α-GeSe [Pnma], +1% biaxial strain in the (100) plane; DFT (LDA); theoretical band-gap energy 0.38 eV; vs measured: unstrained GeSe (orthorhombic, Pnma): band gap 1.16 eV
SnSi7C8 [R3m]; DFT (PBEsol); minimum optical phonon frequency ω_min at the Γ point (imaginary modes negative) 76.66 cm^-1
La2BiAlO6 [R-3]; SevenNet-l3i5 (machine-learned potential); minimum optical phonon frequency ω_min at the Γ point (imaginary modes negative) 105.0 cm^-1
CuBiSCl2 [Cmcm]; GW (G₀W₀@PBE); theoretical band-gap energy 1.21 eV; vs measured: band gap 1.44 eV (polycrystal, optical transmission)